DFT results

r²SCAN run on SrThSc2PtGeN in P4/nmm finished: bulk modulus B0 = 82 GPa
r²SCAN run on Sr2Ca2PtSbTe3 in P63/mmc finished: mean atomic volume = 31.7 Å³/atom
r2SCAN+rVV10 run on CaMg2Mn2(CN2)5 in C2/m finished: smallest separation ΔE_min to the next band for near-edge hole states = 0.00 eV, hole effective mass in the lightest direction = 0.78 m_e, maximum eigenvalue of the hole effective-mass tensor = 15.96 m_e, energy separation between the VBM and the opposite-spin valence band edge = 0.00 eV, energy separation between the highest and second-highest valence bands at the VBM k-point = 0.02 eV
r²SCAN run on Mg3HfSn4I18 in P3, (11-26) surface finished: E_surf = 0.10 J m-2
r2SCANh run on Ba2SrAs2 in P2_1/c finished: mean atomic volume = 41.4 Å³/atom
the study of doping limits (r2SCAN+rVV10, against HSE06's band edges) run on Ge4Se3S in Pm finished: n-type dopability limit below the conduction-band minimum (CBM) = 0.58 eV, p-type doping limit relative to the valence band maximum = -0.37 eV
r2SCAN+U run on FeWO4 in P-1 finished: highest magnetic moment on any atom = 3.42 Bohr magnetons, μ_0M_s = 0.00 T, lowest energy among non-FM spin configurations, referenced to FM = -6 meV per magnetic atom [measured: FeWO4 (P2/c): ordered moment 4.75 μB (for Fe, 30 K, neutron powder diffraction)]
r²SCAN run on Gd2O2(CO3) in Cmcm finished: mean atomic volume = 12.7 Å³/atom
r²SCAN run on ZrTc4Ge2 in Cmmm finished: elastic shear modulus = 91 GPa, E = 236 GPa
r²SCAN run on TiMoAl2Si2 in Amm2 finished: magnetic moment = 0.00 μ_B/atom
G0W0@r2SCAN run on Ba2BeSiO2N2 in Pmna finished: one-shot GW band gap = 5.04 eV
derived from HSE06, and from the study of a defect (r2SCAN, against HSE06's band edges, with one trapped carrier's self-interaction removed) run on K2MgZn5O7 in Pmn2_1, Li_Zn center finished: depth of the dopant acceptor level from the nearest band edge = 0.82 eV
r2SCANh run on Li2Mo3S4 in P1 finished: calculated smallest direct band-gap energy Eg,dir = 2.29 eV, calculated E_gap with SO coupling = 2.17 eV, mass density = 4.84 g/cm³, energy relative to competing phases = -22 meV atom⁻¹
r²SCAN run on Ti6Nb2N8Te in Cmmm, spin-paired calculation finished: mass density = 5.50 g/cm³, cohesive energy Ec = 6.35 eV atom⁻¹, N(EF) = 0.426 per eV per atom
r²SCAN run on VFe7Co4 in Immm finished: elastic shear modulus = 114 GPa, E = 284 GPa
r2SCAN+U run on NiAl2O4 in P1, neutral O vacancy finished: vacancy-induced Δμ_tot = 0.00 Bohr magnetons
r2SCAN+rVV10 run on Tl2SnTe5 in I4/mcm finished: mass density = 7.25 g/cm³, energy relative to competing phases = -1 meV atom⁻¹, cohesive energy Ec = 2.82 eV atom⁻¹ [measured: density 7.4 g/cm³ (tetragonal, X-ray density)]
HSE06 run on MgRuSi in Fdd2 finished: calculated band-gap energy = 0.70 eV
HSE06+D3 run on CsSrSb in Pnma finished: calculated band-gap energy = 2.20 eV
r2SCAN+U run on MgV2O6 in C2/c finished: average surface energy of the equilibrium crystal shape = 0.45 J m-2, Wulff area ratio A_{hkl}/A_total for the dominant form = 68 %, ECS flatness = 1.15, elongation ratio of the Wulff shape = 1.46, sphericity Ψ of the equilibrium particle shape = 0.81, formation energy of a 5-nanometer particle = -2.493 eV atom⁻¹
r²SCAN run on Rb4Sc15S21 in Cm finished: mass density = 3.12 g/cm³, energy relative to competing phases = 38 meV atom⁻¹, cohesive energy Ec = 5.22 eV atom⁻¹, N(EF) = 0.29 per eV per atom
r²SCAN run on HfIrGe in Pnma finished: mass density = 14.94 g/cm³, energy relative to competing phases = -79 meV atom⁻¹, cohesive energy Ec = 6.68 eV atom⁻¹, N(EF) = 0.58 per eV per atom
r2SCAN+U, with faces that a learned potential relaxed and DFT didn't run on CrSb2O6 in C2/c finished: nanoparticle formation energy ΔEf at a size of 5 nm, using slab models relaxed only with a machine-learned interatomic potential = -1.722 eV atom⁻¹
r²SCAN run on NaSrAs in P-62m finished: mean atomic volume = 27.1 Å³/atom [measured: volume 27.04 Å³/atom (diffraction)]